[DFT-r2SCAN] Ca3Si8P14 [P21/c]: E_f = -0.49 eV/atom
[DFT-r2SCAN] anti-bixbyite Mg3P2: net magnetic moment μ = 0.00 Bohr magnetons per atom
[r²SCAN+rVV10] chalcopyrite AgAlTe2: average volume per atom = 30.2 Å³/atom; vs experiment: volume = 29.31 Å³/atom (diffraction)
[r²SCAN+rVV10] PbBi6Te10 [R-3m], (0001)-oriented surface: surface formation energy = 0.16 J/m²
[DFT-r2SCAN] Ag2SiS3 [P2_1/c]: static ε_r = 10.4
[r²SCAN+U] Na8Ti5O14 [P-1]: net magnetic moment μ = 0.00 Bohr magnetons per atom
[DFT-r2SCAN] MgSnO3 [R3c]: average volume per atom = 11.1 Å³/atom
[DFT-r2SCAN] anti-Ruddlesden-Popper Ca4Sb2O: average volume per atom = 25.5 Å³/atom; vs experiment: volume = 25.53 Å³/atom (diffraction)
[r²SCAN+rVV10] MgSiAsP [Cc]: mass density = 3.00 g/cc, decomposition energy ΔE_d (compound minus competing phases) = 2 meV/atom, cohesive energy E_c = 3.77 eV/atom
[G₀W₀@r²SCAN] Sr2PbO4 [Pbam]: min. E_g^dir (G0W0, r2SCAN start) = 3.07 eV, G₀W₀/r²SCAN gap difference E_g(direct) − E_g(fundamental) = 0.10 eV; vs experiment: optical gap = 1.75 eV (roughly, at room temperature, by diffuse reflectance, on a powder)
[DFT-r2SCAN] MgMn2S4 [I41/amd]: mass density = 3.18 g/cc, decomposition energy ΔE_d (compound minus competing phases) = 47 meV/atom, cohesive energy E_c = 3.94 eV/atom
[DFT-r2SCAN] CuNi3O6 [P1] (remark: the magnetic order is undecided): maximum magnetic moment on an individual atom = 0.78 μB, J_s = 0.11 T
[r²SCAN+rVV10] PdPS [Pbcn]: S release energy relative to solid S = 0.52 eV per S atom, mass of sulfur liberated in step 1 relative to initial sample mass = 18.9 %
[DFT-r2SCAN] Sc4Ir7Ge6 [Im-3m]: net magnetic moment μ = 0.00 Bohr magnetons per atom
[DFT-r2SCAN] ZrTiZnN [Cmcm]: elastic shear modulus = 107 GPa, Young's modulus = 262 GPa
[DFT-r2SCAN] BaTe4O9 [C2/c]: net magnetic moment μ = 0.00 Bohr magnetons per atom
[DFT-r2SCAN] Co2CuGe2 [P3m1]: bulk modulus B = 154 GPa
[DFT-r2SCAN] BaPt2As2 [P4/nmm], (112)-oriented surface: surface formation energy = 0.60 J/m²
[diffusion Monte Carlo on cohesion (with LDA's fixed nodes)] CaAl2Se2S2 [Cccm]: DMC atomization energy per atom = 4.41 eV/atom
[r²SCAN+rVV10] Ti4NbTe8 [C2/m]: mass density = 6.39 g/cc, decomposition energy ΔE_d (compound minus competing phases) = 28 meV/atom, cohesive energy E_c = 4.35 eV/atom, electronic density of states at the Fermi level N(E_F) = 0.38 per eV per atom
[DFT-r2SCAN] Mn3FeCo4 [P4/mmm]: elastic shear modulus = 117 GPa, Young's modulus = 296 GPa
[DFT-r2SCAN] AlSI [P21/c]: elastic shear modulus = 7 GPa, Young's modulus = 18 GPa
[DFT-r2SCAN] ScV2Ga4 [I4/mmm]: elastic shear modulus = 83 GPa, Young's modulus = 199 GPa
[DFT-HSE06] dimorphite (As4S3): computed lowest direct bandgap = 2.86 eV